Computed values

r2SCAN+U+rVV10 run on Co3Mn4O14 (space group P42/mnm) finished: ρ = 5.53 g cm⁻³, energy above the lowest-energy combination of other phases = 77 meV per atom, DOS(E_F) = 0.02 per eV per atom
DFT-r2SCAN run on RbTaP2O8 (space group #147) finished: formation energy = -2.7 eV per atom
DFT-r2SCAN run on MgLiOF (space group #62) finished: incompressibility = 89 GPa
DFT-r2SCAN run on ZnSe (space group P-3m1) finished: atomic volume = 34 A^3/atom; vs measured: ZnSe (F-43m): volume 22.76 Å³/atom (diffraction)
r2SCAN+U run on xieite (Cr2FeO4) finished: formation energy = -2.0 eV per atom; vs measured: Cr2FeO4 (chromite, Fd-3m): formation enthalpy -1444.7 kJ/mol, or -2.139 eV/atom (298 K)
r2SCAN+rVV10 run on ZnHg3BaTe5 (space group #19) finished: shear elastic modulus = 14 GPa, E = 36 GPa
r2SCAN+rVV10 run on ordered PtSb0.5As1.5 (space group #4) finished: ρ = 10.67 g cm⁻³, energy above the lowest-energy combination of other phases = 37 meV per atom, atomisation energy per atom = 4.58 eV per atom
r2SCAN+rVV10 run on chalcostibite CuSbS2 finished: atomic volume = 21 A^3/atom; vs measured: volume 20.70 Å³/atom (diffraction)